Compound  Symmetry  Case  measured  Theory  Calculated E$_{gap}$ [eV]
RbF  #63  -  RbF (Fm-3m): band gap 10.4 eV  PBE0  8.78
ZrVPt$_{4}$Ga$_{2}$  #164  2 + 2 superlattice  -  r²SCAN  0.00
MgAl$_{2}$S$_{4}$  #82  -  MgAl2S4 (Pnma): band gap 4.14 eV (single crystal, 300 K, optical energy gap)  HSE  4.48
WC$_{2}$  #166  -  -  PBEsol+SOC  0.00
Au$_{3}$GaTe$_{2}$Se$_{2}$  #8  2 + 2 superlattice  -  GGA-PBEsol  0.00
CuScS2  I-42d  -  CuScS2 (P3m1): band gap 2.05 eV (powder, diffuse reflection spectroscopy)  HSE12s  2.43
monoclinic ordered PbSnTe0.5S0.5Se  No. 8  m/n superlattice, m = 2, n = 2  -  optB88-vdW  0.45
Cs$_{2}$MnCdBr$_{6}$  #164  1 + 1 superlattice  -  DD-r2SCANH  5.45